{"compound": "BaNi2Hf2O8", "space_group": "R-3", "method": "PBE+U", "volume [Å^3/atom]": 15}
{"compound": "O7 P2 Si1", "space_group": "P63/m", "system": "+1.5% equibiaxial strain in (0001)", "method": "SevenNet-0 (machine-learned potential)", "volume [Å^3/atom]": 12, "measured": "unstrained O7 P2 Si1 (P21/c): volume 10.88 Å³/atom (diffraction)"}
{"compound": "C1 N4 Nb5", "space_group": "R-3m", "method": "PET-MAD-S 1.6 (machine-learned potential)", "lowest zone-centre optic mode frequency (negative when imaginary) [cm-1]": 84.53}
{"compound": "rutile-type ZrO2", "method": "DFT-PBE", "bulk modulus [GPa]": 196, "measured": "ZrO2 (ZrO2 type, 7-coordinated, P21/c): bulk modulus 210 GPa"}
{"compound": "S", "space_group": "P3221", "system": "+1.5% biaxial strain in the (0001) plane, other dimensions held", "method": "r2SCAN+D3(BJ)", "average nearest-neighbor distance ⟨dNN⟩ [Å]": 2.057, "min. S–1NN distance [Å]": 2.054, "maximum distance from S to its first-shell neighbors [Å]": 2.063}
{"compound": "Cd2 F1 N1", "space_group": "R-3m", "system": "+1% [0001] uniaxial strain", "method": "PET-OMat-S (machine-learned potential)", "volume [Å^3/atom]": 15}
{"compound": "TiO2-II", "space_group": "Pbcn", "system": "-3% uniaxial strain along [010], other dimensions held", "method": "SevenNet-0 (machine-learned potential)", "strain energy [meV per atom]": 7.801, "longitudinal stress in uniaxial tension (+) or compression (−) [GPa]": -8.240}
{"compound": "cementite-type Co3C", "method": "PET-OMat-S (machine-learned potential)", "heat of formation [eV atom⁻¹]": 0.1, "measured": "formation enthalpy 4 kcal/mol (298 K)"}
{"compound": "4H-Ge", "space_group": "P63/mmc", "system": "-1% equibiaxial strain in (0001)", "method": "PET-OMAD-S (machine-learned potential)", "strain energy [meV per atom]": 2.164, "mean in-plane stress σ∥ (positive = tensile) [GPa]": -1.554}
{"compound": "Al1 Lu1 O6 Sc2", "space_group": "P-6m2", "method": "SCAN", "electron effective mass m* [mₑ]": 0.59}
{"compound": "zinc blende CuI", "system": "+2% equibiaxial strain in (111)", "method": "DFT-PBE", "volume [Å^3/atom]": 29, "measured": "unstrained CuI (F-43m): volume 29.08 Å³/atom (diffraction)"}
{"compound": "ordered PbS0.5Se0.5", "space_group": "P4/nmm", "method": "rev-vdW-DF2", "volume [Å^3/atom]": 28}
{"compound": "ScLuTa2O8", "space_group": "Imm2", "method": "SevenNet-0 (machine-learned potential)", "G_VRH [GPa]": 78.05, "aggregate Young's modulus Y (VRH) [GPa]": 205.1}
{"compound": "C3 Si2 Ti1", "space_group": "P3m1", "system": "+2% [0001] uniaxial strain", "method": "DFT-PBE", "volume [Å^3/atom]": 12}
{"compound": "As1 In3 P2", "space_group": "P3m1", "method": "DFT-PBEsol", "remark": "doubtful: the gap is so narrow that the bands may be crossed or inverted", "calculated bandgap energy [eV]": 0.1}
{"compound": "Cu3 S4 Sb1", "space_group": "I-43m", "method": "DFT (r2SCAN)", "remark": "doubtful", "direction-averaged hole mass mh (harmonic mean) [mₑ]": 1.445}
{"compound": "B1 C1 Fe1 Sc1", "space_group": "P4mm", "method": "DFT-PBEsol", "electronic DOS in a window of about ±0.2 eV centered on the Fermi energy [states/eV per atom]": 0.605, "spin polarisation of the electronic states near the Fermi level [%]": -49.98, "largest local magnetic moment (spin contribution) [μ_B]": 1.478}
{"compound": "ordered Mg0.5Zn0.5O", "space_group": "P-6m2", "system": "(10-10) in-plane biaxial strain of -2.25%, no out-of-plane cell relaxation", "method": "DFT-PBEsol", "electron effective mass m* [mₑ]": 0.25}
{"compound": "SiGe", "space_group": "R-3m", "system": "-2% uniaxial strain along [11-20]", "method": "GFN1-xTB (tight binding)", "volume [Å^3/atom]": 23}
{"compound": "Al1 Ga1 N3 Y1", "space_group": "P21", "method": "PW91", "remark": "doubtful: it includes the strain energy of another functional's geometry", "energy relative to the Cm ordering with 57% unlike pairs [meV per atom]": -2.906}
{"compound": "Cd5HgZn2Se8", "space_group": "P3m1", "method": "SevenNet-l3i5+D3(BJ) (machine-learned potential)", "volume [Å^3/atom]": 27}
{"compound": "Fe1 Ni1", "space_group": "Pm-3m", "system": "pressurized to 2.5 GPa", "method": "EAM (force field)", "volume [Å^3/atom]": 11, "measured": "Fe1 Ni1 (P4/mmm) at ambient pressure: volume 11.49 Å³/atom (diffraction)"}
{"compound": "O6 Pb2 Sc1 V1", "space_group": "Amm2", "method": "RPBE", "direction-averaged hole mass mh (harmonic mean) [mₑ]": 0.692}
{"compound": "ordered Sn0.25Ge0.75O2", "space_group": "Cmmm", "system": "-1.5% [001] uniaxial strain", "method": "DFT-PBE", "lowest zone-centre optic mode frequency (negative when imaginary) [cm-1]": 129.7}